orthorhombic K2PdAs2(100) surface (Cmcm, #63), 13.2 Å thick film by DFT-r2SCAN => electron affinity χ 2.08 eV
tetragonal ordered Sc0.25In0.25Al0.5N (I-4, #82), substitutional Sn on the In site (SnIn), 1 in every 4 substituted by DFT (LDA) (remark: doubtful: it includes the strain energy of another functional's geometry) => ΔE_sub 1.67 eV
wurtzite CdS by DFT-PBEsol => average volume per atom 24.8 Å³ per atom; vs experiment: volume = 25.12 Å³/atom (diffraction)
KSnAs, film, in (10-10) orientation,, ~7 Å thick, outermost As replaced by Sb by DFT-PBEsol => ionization potential 3.36 eV